1. triclinic BiCrS3 (No. 2), Ti replacing Bi, 1 out of 6: rVV10 total magnetic moment per cell 19 μB, highest spin magnetic moment among all atomic sites 2.969 μB
2. VSnPtS6 (Cm): DFT-PBEsol electronic DOS in a window of about ±0.2 eV centered on the Fermi energy 0.465 states/eV per atom, spin polarization ratio near the Fermi energy 80.83 %, highest spin magnetic moment among all atomic sites 1.430 μB
3. cubic ZrIrCuAl (No. 216): DFT-HSE06 electronic DOS in a window of about ±0.2 eV centered on the Fermi energy 0.574 states/eV per atom, Fermi-surface average of v_F 4.336 10⁵ m/s
4. tetragonal Ca4Mg (001) (No. 114), d_slab = 7.7 Å: DFT (LDA) electronic DOS in a window of about ±0.2 eV centered on the Fermi energy 1.321 states/eV per atom
5. tetragonal TaNi6Ga (No. 123), neutral Ni-on-Ga antisite defect, 32 atoms per supercell: DFT-PBEsol electronic DOS in a window of about ±0.4 eV centered on the Fermi energy 0.790 states/eV per atom, spin polarization ratio near the Fermi energy -4.80 %, total magnetic moment per cell 0.479 μB, highest spin magnetic moment among all atomic sites 0.264 μB
6. orthorhombic DyRu2Si2 (No. 69): DFT-PBEsol average volume per atom 16.3 Å³ per atom; vs measured: DyRu2Si2 (I4/mmm): volume = 16.04 Å³/atom (diffraction)
7. Y3CuAl5, slab cut parallel to the (10-10) plane, around 12 Å in thickness, indices relative to the ordered structure's axes: MS-PBEl electronic DOS in a window of about ±0.2 eV centered on the Fermi energy 0.433 states/eV per atom
8. tetragonal Ra2LaMoO6 (No. 139), N replacing O, 1 out of 18: DFT-PBEsol electronic DOS in a window of about ±0.4 eV centered on the Fermi energy 0.301 states/eV per atom
9. cubic MnCu2Ga (110) (No. 225), d_slab = 6.2 Å: DFT-PBEsol (remark: doubtful) spin polarization ratio near the Fermi energy -24.76 %
10. tetragonal Ga2S2Te (No. 109), Mn replacing Ga, 1 out of 12: PET-OMat-S (machine-learned potential) energy of substitution 0.89 eV
11. tetragonal Ba2NiO4 (001) (No. 139), d_slab = 6.4 Å: DFT-HSE06 (remark: doubtful: it includes the strain energy of another functional's geometry) surface formation energy 0.29 J m⁻²
12. orthorhombic Ti17Sn (No. 47), intermediate defect pair: DFT (LDA) electronic DOS in a window of about ±0.4 eV centered on the Fermi energy 1.193 states/eV per atom
13. cubic LiScAuAl (No. 216): TASK electron band mass 0.98 m_e
14. monoclinic Ti4TaAl5 (No. 10), neutral Al monovacancy (site 1 of 3), 30-atom host supercell, chemical potentials taken from the elemental phases: MACE-MPA-0 (machine-learned potential) defect formation energy 2.74 eV
15. Ta3Pd (Cmmm), (100) surface, 10.3 Å film: DFT-HSE06 electron work function 4.02 eV
16. Na4NpO5 (I4/m): DFT-PBEsol lattice parameter a 7.532 Å, lattice constant c 4.584 Å, crystallographic density D_x 5.224 g cm⁻³, nearest-neighbor distance averaged over all atoms 2.160 Å, mean nearest-neighbour (NN) distance of sodium for a coordination number of 6 2.437 Å; vs measured: a = 7.533, c = 4.615 Å (300 K, powder X-ray diffraction)